First-principles data

| Formula | Symmetry | Method | Computed energy gap [eV] | experimental value |
|---|---|---|---|---|
| C14Cl2F8 | #14 | HSE06 | 2.3 | - |
| potassium fluoroboratoberyllate (KBe2(BO3)F2) | #155 | r2SCAN+rVV10 | 7.1 | optical gap 8.45 eV (UV absorption edge) |
| Pt2KSe3 | #166 | HSE06 | 1.6 | - |
| Tl3Cu3Ta2S8 | C2 | r2SCAN+rVV10 | 1.9 | - |
| baddeleyite-type tantalum oxide nitride | - | an optimally tuned hybrid with spin-orbit coupling | 3.0 | band gap 2.5 eV (approximate value) |
| Ag3CuCl4 | Pmn21 | an optimally tuned hybrid with spin-orbit coupling | 2.9 | - |
| scandium(III) tellurite (Sc2(TeO3)3) | #14 | an optimally tuned hybrid with spin-orbit coupling | 5.4 | - |
| ZnGaPS | Pmm2 | HSE06 | 1.7 | - |
| SnSeS | #156 | HSE06+D3 | 1.6 | SnSeS (alloy, P-3m1): band gap 1.59 eV (nanostructure, diffuse reflectance) |
| V4Li2O11 | #5 | DD-r2SCANH | 2.9 | - |
| P2Te2O9 | #9 | DD-r2SCANH with spin-orbit coupling | 6.2 | band gap 4.3 eV |
| cesium metazirconate (Cs2ZrO3) | #63 | PBE0 | 6.2 | - |